Simulation summary

TiTa3 (space group Immm), at 8 GPa by DFT-PBEsol -> lowest optical phonon at the zone centre (negative if imaginary) 68.88 cm⁻¹
B1 NaF by DFT (LDA) -> shear modulus (Hill average) 37.95 GPa, Young's modulus (Hill average) 94.85 GPa, elastic constant C11 138.2 GPa, elastic constant C12 25.60 GPa, elastic constant C44 28.99 GPa [experiment: shear modulus 30.7 GPa, Young's modulus 77 GPa (cubic, 293 K, polycrystal average from single-crystal data), C11 97 GPa (cubic, single crystal, 298 K), C12 23.8 GPa, C44 28.2 GPa (NaCl type, single crystal, 298 K)]
HfTe (space group I41md), +6.75% shear strain between [110] and [001] by LDA+SOC -> energy relative to the unstrained cell 18.16 meV/atom, shear stress 3.914 GPa
Sr4AsSe2I (space group P2/m) by B3LYP -> calculated band gap 1.85 eV
Sr2GeO4 (space group I4/mmm, no. 139), +1% biaxial strain in the (001) plane by DFT-r2SCAN -> energy relative to the unstrained cell 1.884 meV/atom, mean in-plane stress, positive in tension 2.275 GPa
TiMoSSe3 (space group P3m1, no. 156), +0.8% biaxial strain in the (0001) plane by GFN1-xTB (tight binding) (remark: doubtful: it relaxed to a cell whose proportions differ from the given one's by over 8%; without LO-TO splitting) -> top optical phonon 308 cm⁻¹
LaLu3Co4Si4 (space group I4mm) by DFT-r2SCAN -> density of states within about 0.4 eV of the Fermi level 0.552 states/eV per atom, highest zone-centre vibration of the computed cell 389.6 cm⁻¹, energy of mixing from LaCoSi and LuCoSi in the P4/nmm structure 34.03 meV/atom
Sc4RuAg3 (space group P4/mmm, no. 123) by DFT-r2SCAN -> energy of formation -0.41 eV per atom
V3Mo2 (space group I4/mmm, no. 139), on the lattice of Ti3Mo2 by DFT-r2SCAN -> density of states within about 0.2 eV of the Fermi level 1.131 states/eV per atom, Drude plasma energy (mean over directions) 5.780 eV, Drude plasma energy (in the basal plane) 6.091 eV, Drude plasma energy (along c) 5.101 eV, resistivity times mean free path, ρλ (mean over directions) 7.077 10⁻¹⁶ Ω m², resistivity times mean free path, ρλ (in the basal plane) 6.275 10⁻¹⁶ Ω m²
TaAu5 (space group Cmmm, no. 65) by WC -> density of states within about 0.2 eV of the Fermi level 0.713 states/eV per atom
KAg2YCl6 (space group R-3, no. 148) by TM -> energy of formation -1.57 eV per atom
ordered MgSe0.5Te0.5 (space group R3m, no. 160) by DFT-HSE06 -> calculated band gap 2.59 eV
ScInSe2 (space group P6_3/mmc, no. 194) by DFT-r2SCAN -> lowest optical phonon at the zone centre (negative if imaginary) 35.40 cm⁻¹
HfTaAg (space group P4/nmm) by DFT-PBEsol -> energy of formation -0.07 eV per atom
In2Al3As4Sb (space group R3m, no. 160) by TASK -> calculated band gap 1.38 eV
SrSnSe2 (space group P4/mmm, no. 123) by PET-OMAD-S (machine-learned potential) -> volume 28.2 Å³ per atom
Mg3ZnSeTe3 (space group Cm, no. 8), +1.5% biaxial strain in the (100) plane, other dimensions held by DFT-HSE06 -> calculated smallest direct gap 2.424 eV, energy relative to the unstrained cell 4.050 meV/atom, mean in-plane stress, positive in tension 1.367 GPa
CuAu-I Ga0.5Al0.5As, -2.25% biaxial strain in the (100) plane by DD-r2SCANH -> calculated smallest direct gap 1.760 eV
MgScMn2Al (space group I-4m2) by PBEsol+DMFT -> calculated band gap 0.00 eV
K3NaMoWO8 (space group P3m1, no. 156), -0.5% uniaxial strain along [11-20] by DFT-r2SCAN -> energy relative to the unstrained cell 0.064 meV/atom, uniaxial stress, positive in tension -0.214 GPa
ordered GaTe0.5S0.5 (space group P6_3mc, no. 186), at 2 GPa by PET-OMat-S+D3(BJ) (machine-learned potential) -> volume 24.2 Å³ per atom
Ti2Li (space group I4/mmm, no. 139) by DFT-r2SCAN -> density 3.077 g/cm³, mean distance to the nearest neighbour 2.756 Å, lattice constant a 2.781 Å, lattice constant c 14.33 Å, mean distance from the Li site to its 12 nearest neighbours 3.114 Å
SrGa2H6 (space group R3m) by r2SCAN+rVV10 -> mean electron mass 0.58 electron masses
AlB3P2As2 (space group Cmm2, no. 35) by DFT (LDA) -> volume 14.4 Å³ per atom